CeSbTe (P4/nmm): theory against experiment

### Lattice constant a
| source | value | notes |
|---|---|---|
| GGA-PBEsol | 4.318 Å | calculated |
| expt. | 4.37 Å | diffraction |